First-principles data

1. Tl2PbZrS4 [C2/c]: r2SCAN+rVV10 volume 25 Å^3/atom; vs experiment: volume = 25.31 Å³/atom (296 K, diffraction)